compound & symmetry & case & theory & result & expt. \\
\hline
ScGa2AlN4 & I-4 & - & DFT (LDA) & reciprocal of the direction-averaged inverse hole effective mass 2.566 m₀ & - \\
KLuS2 & P-3m1 & - & CAM-B3LYP & ω_max(Γ) of the simulation cell 288.3 cm-1 & - \\
InGaPBi & Cc, No. 9 & - & DFT-r2SCAN & atomic volume 28.2 Å³ per atom & - \\
Li₃CeBi₂ & P3̄m1, No. 164 & +1.5% isotropic strain within the (101̄0) plane & HISS & atomic volume 24.7 Å³ per atom & unstrained Li3CeBi2 (P-3m1): volume = 23.63 Å³/atom (200 K, diffraction) \\